We ran TPSSh on Cs2TiClBr5 (I4mm) (on the lattice of Cs2HfClBr5) and found that its calculated lowest direct bandgap is 2.538 eV.
We ran HSE on PbSnCd<sub>3</sub>Se<sub>5</sub> (R3m) and found that its calculated lowest direct bandgap is 1.125 eV.
When Hf4SnS9Se (P3m1) is calculated with LDA, the calculated lowest direct bandgap is 1.227 eV.
When CaSr<sub>2</sub>B<sub>2</sub>Se<sub>6</sub> (C2/m) (same cell size and shape as Ba<sub>2</sub>CaB<sub>2</sub>Se<sub>6</sub>) is calculated with GLLB-SC, the calculated lowest direct bandgap is 3.242 eV.
When RbF (Fm-3m) (same cell size and shape as CsF) is calculated with LDA (VWN), the calculated lowest direct bandgap is 4.759 eV. In experiments on unstrained RbF (NaCl structure, Fm-3m), the band gap is 10.3 eV.
When Sr2OTe (P4/nmm) (at 8 GPa) is calculated with B3LYP, the calculated lowest direct bandgap is 3.034 eV and the median optical excitation energy is 7.492 eV.
When B<sub>7</sub>P<sub>3</sub>As<sub>2</sub>Sb<sub>2</sub> (R3m) is calculated with revTPSS (remark: doubtful: the gap is so narrow that the bands may be crossed or inverted), the calculated lowest direct bandgap is 1.207 eV.
When TlInF<sub>6</sub> (R-3) is calculated with r²SCAN (remark: doubtful: it relaxed to a cell whose proportions differ from the given one's by over 8%), the calculated lowest direct bandgap is 3.438 eV.
When monoclinic NbAlO<sub>4</sub> (C2/m) (+1.5% [010] uniaxial strain) is calculated with DD-PBE0, the calculated lowest direct bandgap is 6.259 eV.
When Mg<sub>2</sub>Si (Fm-3m) is calculated with HSEsol, the calculated lowest direct bandgap is 2.518 eV. Measurements on Mg2Si (Fm-3m) find a smallest direct gap of 2.1 eV (fluorite, Γ15 to Γ1 transition, from optical spectra).
We ran GGA-PBEsol on Cd4Te3S (Amm2) and found that its calculated lowest direct bandgap is 0.398 eV.
We ran r²SCAN+D3(BJ) on SnHf<sub>2</sub>SSe<sub>5</sub> (P3m1) and found that its calculated lowest direct bandgap is 1.389 eV.
When ordered SnSe<sub>0.5</sub>Te<sub>0.5</sub> (Pmn2<sub>1</sub>) is calculated with HSE, the calculated lowest direct bandgap is 1.178 eV.
We ran HSE06+D3 on ordered NbReS<sub>3.5</sub>Te<sub>0.5</sub> (Pm) (+1% [010] uniaxial strain) and found that its calculated lowest direct bandgap is 1.603 eV, its total energy per atom referenced to zero strain is 1.121 meV/atom and its uniaxial normal stress (compression negative) is 2.012 GPa.
When ordered In<sub>0.6</sub>Al<sub>0.4</sub>As<sub>0.4</sub>Sb<sub>0.6</sub> (Cm) is calculated with GGA-PBEsol (remark: doubtful: the gap is so narrow that the bands may be crossed or inverted), the calculated lowest direct bandgap is 0.082 eV.
When Ga5Al3P8 (Amm2) is calculated with GGA-PBEsol, the calculated lowest direct bandgap is 1.469 eV.
When C14H10 (P21) (at 3 GPa) is calculated with HSE06+D3(BJ), the calculated lowest direct bandgap is 3.338 eV.
When Cd4Ga6O12S (I-43m) is calculated with DD-r²SCANH, the calculated lowest direct bandgap is 4.576 eV and the median optical excitation energy is 11.13 eV.
We ran B3PW91 on GeSb4Se7 (P-3m1) (remark: doubtful) and found that its calculated lowest direct bandgap is 0.731 eV.
When Cu<sub>3</sub>PSe<sub>4</sub> (Pmn2<sub>1</sub>) is calculated with HSE, the calculated lowest direct bandgap is 1.131 eV. In the lab, it shows a band gap of 1.35 eV (optical band gap).
We ran HSE06+D3 on C<sub>7</sub>BrF<sub>4</sub>N (Pna2<sub>1</sub>) (under 2 GPa pressure) and found that its calculated lowest direct bandgap is 4.158 eV and its reciprocal of the direction-averaged inverse hole effective mass is 2.374 m_e.
When Sc2Te2S (R-3m) is calculated with HSE06+D3, the calculated lowest direct bandgap is 1.619 eV.
When Mn<sub>2</sub>SiSe<sub>4</sub> (I-42m) is calculated with HSE, the calculated lowest direct bandgap is 3.225 eV and the highest spin moment of any atom is 4.369 μ_B.
When C<sub>2</sub>H<sub>4</sub>S<sub>2</sub> (Pna2<sub>1</sub>) (under 4.5 GPa pressure) is calculated with HSE06+D3, the calculated lowest direct bandgap is 3.033 eV.